{"formula": "RuNi3Al4", "sg": "P4/mmm", "xc": "HISS", "remark": "without LO-TO splitting", "highest zone-center phonon frequency [cm⁻¹]": 440}
{"formula": "GaAl₃P₃Sb", "sg": "No. 8", "xc": "PET-OMat-S (machine-learned potential)", "remark": "without LO-TO splitting", "highest zone-center phonon frequency [cm⁻¹]": 410}
{"formula": "CaSnSeO₆", "sg": "No. 149", "xc": "PBEsol", "remark": "without LO-TO splitting", "highest zone-center phonon frequency [cm⁻¹]": 661}
{"formula": "lithium indium fluoride (Li₅InF₈)", "sg": "No. 119", "xc": "r2SCAN", "remark": "without LO-TO splitting", "highest zone-center phonon frequency [cm⁻¹]": 566}
{"formula": "TeS₂", "sg": "No. 5", "xc": "PET-MAD-S 1.6+D3(BJ) (machine-learned potential)", "remark": "doubtful: it relaxed to a cell whose proportions differ from the given one's by over 8%; without LO-TO splitting", "highest zone-center phonon frequency [cm⁻¹]": 417}
{"formula": "intermetallic W₃Ti", "sg": "No. 123", "xc": "PBEsol", "remark": "without LO-TO splitting", "highest zone-center phonon frequency [cm⁻¹]": 303}
{"formula": "intermetallic NiLi", "sg": "No. 221", "xc": "HSE12s+SOC", "remark": "without LO-TO splitting", "highest zone-center phonon frequency [cm⁻¹]": 411}
{"formula": "intermetallic Ba₂IrCu", "sg": "No. 38", "xc": "MACE-MPA-0 (machine-learned potential)", "remark": "without LO-TO splitting", "highest zone-center phonon frequency [cm⁻¹]": 202}
{"formula": "lanthanum tin selenide (La₄SnSe₃)", "sg": "No. 139", "xc": "r2SCAN", "remark": "without LO-TO splitting", "highest zone-center phonon frequency [cm⁻¹]": 171}
{"formula": "indium telluride (In₂Te)", "sg": "No. 63", "xc": "HSE06", "remark": "without LO-TO splitting", "highest zone-center phonon frequency [cm⁻¹]": 108}
{"formula": "intermetallic BaCaAg₂Sn₂", "sg": "No. 44", "xc": "PBEsol", "remark": "without LO-TO splitting", "highest zone-center phonon frequency [cm⁻¹]": 161}
{"formula": "VO₂(R)", "case": "external pressure of 10 GPa", "xc": "SevenNet-l3i5 (machine-learned potential)", "remark": "without LO-TO splitting", "highest zone-center phonon frequency [cm⁻¹]": 747, "experiment": "VO2 (low-temperature phase, P21/c) at ambient pressure: highest zone-centre phonon = 710 cm⁻¹ (infrared-active, E perpendicular to a_m, infrared spectroscopy)"}
{"formula": "strontium gallium aluminum telluride (SrGaAlTe₄)", "sg": "No. 125", "xc": "PBEsol", "remark": "without LO-TO splitting", "highest zone-center phonon frequency [cm⁻¹]": 323}
{"formula": "potassium silver iridium chloride (K₂AgIrCl₆)", "sg": "No. 164", "case": "+0.5% strain applied along the [11̄00] axis", "xc": "MACE-MPA-0 (machine-learned potential)", "remark": "without LO-TO splitting", "highest zone-center phonon frequency [cm⁻¹]": 299}
{"formula": "strontium palladium platinum germanide (Sr₂PdPtGe₆)", "sg": "No. 38", "xc": "r2SCAN", "remark": "without LO-TO splitting", "highest zone-center phonon frequency [cm⁻¹]": 234}
{"formula": "NbTi2Ru3", "sg": "P4/mmm", "case": "on the lattice of ZrTi2Ru3", "xc": "PET-OMAD-S (machine-learned potential)", "remark": "without LO-TO splitting", "highest zone-center phonon frequency [cm⁻¹]": 320}
{"formula": "Cd₄PbS₃Te₂", "sg": "No. 160", "xc": "SevenNet-0+D3(BJ) (machine-learned potential)", "remark": "without LO-TO splitting", "highest zone-center phonon frequency [cm⁻¹]": 270}
{"formula": "HgZnPb2Bi4", "sg": "I-4", "xc": "r2SCAN", "remark": "without LO-TO splitting", "highest zone-center phonon frequency [cm⁻¹]": 157}
{"formula": "cadmium mercury sulfide (CdHgS₂)", "sg": "No. 122", "xc": "PBEsol", "remark": "without LO-TO splitting", "highest zone-center phonon frequency [cm⁻¹]": 286}
{"formula": "Ta2Co", "sg": "I4/mcm", "case": "-1% biaxial strain in the (110) plane", "xc": "r2SCAN", "remark": "without LO-TO splitting", "highest zone-center phonon frequency [cm⁻¹]": 339}
{"formula": "tungstenite (WS₂)", "sg": "No. 194", "xc": "rev-vdW-DF2", "remark": "without LO-TO splitting", "highest zone-center phonon frequency [cm⁻¹]": 430, "experiment": "highest zone-centre phonon = 438.3 cm⁻¹ (powder, 300 K, infrared reflectance)"}
{"formula": "vanadium chromium carbide (VCrC)", "sg": "No. 156", "case": "using the HfCrC cell parameters", "xc": "r2SCAN", "remark": "doubtful: the cells may be in different spin or electronic states, so their differences needn't come from the stated change; without LO-TO splitting", "highest zone-center phonon frequency [cm⁻¹]": 573}
{"formula": "γ'-MoC", "case": "external pressure of 12 GPa", "xc": "PBEsol", "remark": "without LO-TO splitting", "highest zone-center phonon frequency [cm⁻¹]": 747}
{"formula": "La₂TeSeH₂", "sg": "No. 187", "xc": "PBEsol", "remark": "without LO-TO splitting", "highest zone-center phonon frequency [cm⁻¹]": 983}
{"formula": "magnesium zinc oxide (Mg₃ZnO₄)", "sg": "No. 44", "case": "external pressure of 8 GPa", "xc": "PBEsol", "remark": "without LO-TO splitting", "highest zone-center phonon frequency [cm⁻¹]": 589}
{"formula": "B20 MnSi", "sg": "P213", "xc": "HSE06", "remark": "doubtful; without LO-TO splitting", "highest zone-center phonon frequency [cm⁻¹]": 414, "experiment": "highest zone-centre phonon = 452 cm⁻¹ (single crystal, 17 K, Raman scattering)"}
{"formula": "intermetallic BaPd₂Al", "sg": "No. 194", "xc": "PBEsol", "remark": "without LO-TO splitting", "highest zone-center phonon frequency [cm⁻¹]": 292}
{"formula": "HfZr₂SiC₄", "sg": "No. 156", "case": "ε_biax = -1.5% in the (112̄0) plane", "xc": "PBEsol", "remark": "without LO-TO splitting", "highest zone-center phonon frequency [cm⁻¹]": 766}
{"formula": "PbLa2SnO6", "sg": "R3", "xc": "MACE-MPA-0 (machine-learned potential)", "remark": "without LO-TO splitting", "highest zone-center phonon frequency [cm⁻¹]": 525}
{"formula": "L11 PtPd", "xc": "PET-OMAD-S (machine-learned potential)", "remark": "without LO-TO splitting", "highest zone-center phonon frequency [cm⁻¹]": 219}
{"formula": "In3Al4P4As3", "sg": "R3m", "case": "at 4 GPa", "xc": "PET-OMat-S (machine-learned potential)", "remark": "without LO-TO splitting", "highest zone-center phonon frequency [cm⁻¹]": 458}
{"formula": "potassium nitride (KN₃)", "sg": "No. 166", "xc": "PET-MAD-S 1.6 (machine-learned potential)", "remark": "without LO-TO splitting", "highest zone-center phonon frequency [cm⁻¹]": 2181, "experiment": "KN3 (I4/mcm): highest zone-centre phonon = 2002 cm⁻¹ (infrared)"}